Formula  Symmetry  Functional  Electronic part of the relative permittivity (εel)  Refr. index  Birefringence Δn  Below-bandgap Fresnel reflectance  Electronic contribution to the polarizability [Å³ per formula unit]  measured
beryllium selenide BeSe  P42/mnm  HSE06  5.33  2.31  0.028  0.156  5.07  BeSe (F-43m): electronic permittivity = 6.1